DFT results

compound	symmetry	case	theory	result	expt.
As$_{5}$O$_{9}$Rb$_{3}$	P31m	-	PBE	volume 22.5 Å³/atom	-
Al2YSc3O9	P3m1	-	r2SCAN	formation energy -3.37 eV/atom	-
tsumoite (BiTe)	-	biaxially strained by +0.8% in the (0001) plane	GFN1-xTB (tight binding)	volume 31.1 Å³/atom	unstrained BiTe (P-3m1): volume 33.89 Å³/atom (diffraction)
Al$_{5}$Rh$_{4}$Ru	P4/m	-	PET-OMat-S (machine-learned potential)	elastic constant C44 111.0 GPa; Poisson's ratio (Hill average) 0.254; longitudinal speed of sound in a polycrystal 6.568 km/s; transverse speed of sound in a polycrystal 3.770 km/s; elastic Debye temperature 524.0 K	-
orthorhombic P$_{2}$W	-	under uniaxial strain of +2.4% in the [100] direction, other dimensions fixed	LDA	mean distance to the nearest neighbour 2.267 Å; shortest distance from W to its first shell of neighbours 2.479 Å; longest distance from W to its first shell of neighbours 2.492 Å	-
8H-SZn	-	uniaxial strain ε = +4.5% along [0001]	HSE06@PBE	calculated smallest direct gap 2.871 eV	unstrained SZn (8H, P63mc): band gap 3.83 eV
Pt3Zn3Sn2	Pm	-0.8% uniaxial strain along [010]	PBE	lattice constant a 5.629 Å; lattice constant b 3.987 Å; lattice constant c 7.176 Å; density 11.16 g/cm³; mean distance to the nearest neighbour 2.593 Å; shortest distance from Sn to its first shell of neighbours 2.624 Å	-
fcc Ir	-	-	r2SCAN	elastic constant C44 269.4 GPa; Poisson's ratio (Hill average) 0.243; longitudinal speed of sound in a polycrystal 5.576 km/s; transverse speed of sound in a polycrystal 3.248 km/s; elastic Debye temperature 442.1 K	C44 270 GPa (0 K), Poisson's ratio 0.262 (A1 (fcc)), longitudinal speed of sound 5.38 km/s (298 K), transverse speed of sound 3050 m/s, or 3.05 km/s (fcc), Debye temperature 420 K (calorimetric, fit of specific heat)
Bi$_{2}$O$_{6}$PbTi	R3	biaxially strained by +1% in the (0001) plane	LDA+U	calculated smallest direct gap 2.138 eV	-
CuAu-ordered In$_{0.5}$Ga$_{0.5}$Sb	P$\bar{4}$m2	uniaxial strain ε = +1% along [110]	PBEsol	energy relative to the unstrained cell 0.354 meV/atom; uniaxial stress, positive in tension 0.419 GPa	-
AlNi$_{4}$Ti	F$\bar{4}$3m	biaxially strained by -0.8% in the (001) plane	PBEsol	density of states within about 0.2 eV of the Fermi level 0.855 states/eV per atom; energy relative to the unstrained cell 1.552 meV/atom; mean in-plane stress, positive in tension -2.242 GPa	-
Ru5Rh	P-6m2	-	PBEsol	volume 13.4 Å³/atom	-
CLi$_{4}$OTe$_{6}$	P$\bar{6}$2m	-	PBE+D3	volume 23.0 Å³/atom	-
AsO$_{8}$Si$_{2}$Ta	I$\bar{4}$m2	-	PBE	hole mass (harmonic mean over directions) 0.559 m_e	-
InCu2VF7	Imma	-	r2SCAN	largest spin moment on one atom 2.560 μB	-
CsTlGe2Cl6	P4/mmm	-	MACE-MPA-0 (machine-learned potential)	volume 30.0 Å³/atom	-